First-principles data

## langasite-type Ba$_3$O$_{14}$P$_2$TeZn$_3$, P-site Ge, 1 out of 4
PET-OMAD-S (machine-learned potential) results
ΔE$_{sub}$: 4.03 eV

## fluorite-type cobalt disilicide, neutral missing Si atom, cobalt-rich, 24 atoms/cell
GGA-PBEsol results
remark: doubtful: it includes the strain energy of another functional's geometry
formation enthalpy: 2.04 eV

## STe$_3$W$_2$, isolated sheet
RPBE results
remark: doubtful
conduction band minimum below the vacuum level: 4.48 eV

## N$_4$NbTa$_3$ (space group Pm), Ta-site Zr (site 1 of 3), with 8.33% zirconium
GGA-PBE results
cell parameter a: 5.656 angstrom
lattice parameter b: 3.238 angstrom
c: 5.751 angstrom
average distance from the impurity site to the 4 nearest atoms: 2.197 angstrom
ΔV$_{atom}$/V$_{atom}$: 1.077 %

## K$_2$O$_2$Pd (010) surface (space group Immm), 10.5 Å thick film
GGA-PBEsol results
γ$_{surf}$: 0.56 J/m2

## CGe$_2$Si$_5$ (space group I$\bar{4}$), neutral interstitial Li atom, 32-site supercell
WC results
calculated largest eigenvalue gap in the neighborhood of the Fermi level: 0.202 eV
calculated E$_{LUMO}$ − E$_{HOMO}$: 0.000 eV

## NiSiV (space group F$\bar{4}$3m)
GGA-PBEsol results
cell parameter a: 5.431 angstrom

## As$_4$CdZn (space group F222), As-site Ge, 1 out of 16
rev-vdW-DF2 results
remark: doubtful: it includes the strain energy of another functional's geometry
ΔE$_{sub}$: 0.95 eV

## GePt$_2$Si (space group Pm), Ge-site Sb (site 4 of 4), 1 out of 8
PET-MAD-S 1.6 (machine-learned potential) results
ΔE$_{sub}$: 0.73 eV

## germanium dioxide, (001) thin film, approximately 7 Å thick
GGA-PBE results
conduction band minimum below the vacuum level: 6.50 eV

## ThGeSe (space group I4/mmm)
GGA-PBEsol results
C33: 154.1 GPa
C44: 55.62 GPa
Poisson's ratio (Hill): 0.260

## LaPb$_3$ (space group P4/mmm), neutral La self-interstitial, La-rich chemical potentials, 32 atoms per supercell, biaxial ε$_∥$ = +1% in (001)
LDA results
remark: doubtful: it includes the strain energy of another functional's geometry
formation enthalpy: 0.88 eV

## Zn2AsBr (space group R3m), (11-20) surface, 6.1 Å film
PBEsol+D3(BJ) results
γ$_{surf}$: 0.55 J/m2

## Br$_2$InNbP$_2$ (space group Pm), isolated sheet, thickness 1 layer
PBE+D3(BJ) results
conduction band minimum below the vacuum level: 5.38 eV

## Cu$_3$FeY$_6$ (space group P$\bar{6}$)
MACE-MPA-0 (machine-learned potential) results
G$_{Hill}$: 18.94 GPa
Young's modulus (Voigt–Reuss–Hill average): 50.78 GPa
ω$_{max}$(Γ) of the simulation cell: 265.6 cm-1
enthalpy of mixing ΔH$_{mix}$ from the P63/m end members Y$_3$Cu$_2$ and Y$_3$Fe$_2$: 4.223 meV/atom
Poisson's ratio (Hill): 0.341
speed of sound (longitudinal, polycrystalline): 3.791 km/s

## N$_2$TaW (space group Pmm2), neutral missing Ta atom (site 2 of 2), 24-site supercell
r²SCAN results
near-Fermi-level density of states (DOS, window half-width ≈ 0.4 eV): 0.265 states/eV per atom

## niobium phosphide (110) surface (space group I4$_1$md), 7.0 Å thick film
GGA-PBE results
remark: doubtful: it includes the strain energy of another functional's geometry
γ$_{surf}$: 2.16 J/m2

## Cd$_2$HgMg$_2$Se$_3$Te$_2$ (space group P1)
r²SCAN+D3(BJ)-ATM results
enthalpy of mixing ΔH$_{mix}$ from the C2 end members Mg$_2$Cd$_2$HgTe$_5$ and Mg$_2$Cd$_2$HgSe$_5$: 19.39 meV/atom

## α-VSO5 (space group P4/n), neutral H interstitial, 28-atom cell, from the pure elements
r²SCAN results
formation enthalpy: -0.42 eV

## clinopyroxene magnesium metagermanate (space group C2/c)
PBE+D3(BJ) results
remark: doubtful: it includes the strain energy of another functional's geometry
ΔE$_f$: -2.12 eV per atom
experimental value: MgGeO3 (phase not stated): formation enthalpy = -1208.3 kJ/mol (298 K)

## Cl$_2$NbS$_2$ (space group C2/m)
PBE+D3(BJ) results
average interlayer spacing: 6.136 angstrom

## AlGaInP$_3$ (space group Imm2), neutral missing P atom (next to 2 Al and 2 Ga), 30-site supercell
GGA-PBE results
mean outward NN displacement Δr around the defect: -0.139 angstrom
maximum host-atom displacement: 0.268 angstrom

## ZrTi3O8 (space group C222), neutral O vacancy (site 2 of 3), 36-atom cell
r²SCAN results
calculated largest eigenvalue gap in the neighborhood of the Fermi level: 3.029 eV
calculated E$_{LUMO}$ − E$_{HOMO}$: 0.000 eV

## palladium monosilicide (space group P2$_1$3), Si-site Sn, 1 out of 16
r²SCAN results
cell parameter a: 4.881 angstrom
average distance from the impurity site to the 13 nearest atoms: 2.905 angstrom
ΔV$_{atom}$/V$_{atom}$: 2.261 %

## α-LiAlO2 (space group R-3m), (11-20) surface, 4.2 Å film
PBE0@PBE results
ionisation energy: 6.93 eV

## AlInPSb (11$\bar{2}$0) surface (space group P3m1), 8.5 Å thick film
GGA-PBE results
conduction band minimum below the vacuum level: 3.94 eV

## tin monoxide (space group Pmn2$_1$), neutral interstitial H atom, +2.4% biaxial strain in the (010) plane, 32-atom supercell
HSE results
calculated largest eigenvalue gap in the neighborhood of the Fermi level: 1.051 eV
calculated E$_{LUMO}$ − E$_{HOMO}$: 0.636 eV
net spin magnetization integrated over the cell: 1 Bohr magnetons
maximum atom-resolved spin moment: 0.065 Bohr magnetons
experimental value: undoped SnO (P4/nmm): band gap = 0.7 eV (indirect, optical absorption)

## CdMgO$_3$Zn (11$\bar{2}$0) surface (space group P3m1), 6.7 Å thick film
vdW-DF-C09 results
conduction band minimum below the vacuum level: 4.13 eV

## AlCuI$_4$ (space group C2/m), isolated sheet, layer count 2
PBE+D3(BJ) results
cleavage energy E$_{cl}$: 0.27 J/m2

## Mo$_2$Nb$_2$W (space group R$\bar{3}$m)
GGA-PBEsol results
near-Fermi-level density of states (DOS, window half-width ≈ 0.2 eV): 0.528 states/eV per atom

## HfS$_2$Se$_2$Sn (space group Pm)
PET-OMat-S+D3(BJ) (machine-learned potential) results
mean atomic volume: 23.8 Å³ per atom

## alpha-germanium monosulfide, isolated sheet, layer count 3
GLLB-SC results
calculated minimum direct energy gap: 2.395 eV
experimental value: bulk GeS (Pnma): smallest direct gap = 1.59 eV (single crystal, 295 K, photoreflectance)